Calculated properties

## CuI [P3m1]
r2SCAN+D3(BJ) results
volume: 26 Å³ per atom
observed: CuI (F-43m): volume 29.08 Å³/atom (diffraction)

## Sn3S2Se4 [R3, #146], at p = 1.5 GPa
PBE+D3(BJ) results
volume: 24 Å³ per atom